| Crystal | Space group | Case | Method | Remark | Result | experiment |
|---|---|---|---|---|---|---|
| monoclinic TaAlO4 | No. 12 | interstitial Na atom | r2SCAN | may include the filling of a band | Na–host binding energy for a single guest atom -0.06 eV; insertion voltage for a single Na atom -0.06 V | - |
| orthorhombic VY3O6 | No. 36 | - | r²SCAN+U | - | formation enthalpy -3.55 eV per atom | - |
| orthorhombic WVCsO6 | No. 46 | - | r2SCAN | - | density ρ 5.80 g cm⁻³; energy above the lowest-energy combination of other phases -1 meV/atom; cohesive energy per atom 5.83 eV per atom | - |
| orthorhombic MgBaF4 | No. 63 | - | r²SCAN+rVV10 | - | shear modulus 36 GPa; elastic modulus 91 GPa | MgBaF4 (orthorhombic, Cmc21): shear modulus 33.18 GPa (293 K, Hill average of single-crystal constants, ultrasonic pulse) |
| orthorhombic CdKI3 | No. 62 | - | HSE06 | - | net spin moment 0.00 Bohr magnetons per atom | - |
| Na2ZnSe2 | Ibam | - | HSE06 | - | calculated direct gap Eg^dir 2.95 eV | band gap 2.9 eV (powder, diffuse reflectance) |
| PbGe3 | P-4m2 | (111) surface | r²SCAN+rVV10 | - | surface energy γ 0.78 J/m2 | - |
| tetragonal Ir2UGe2 | No. 129 | - | r2SCAN | - | mean atomic volume 17.9 Å^3/atom | - |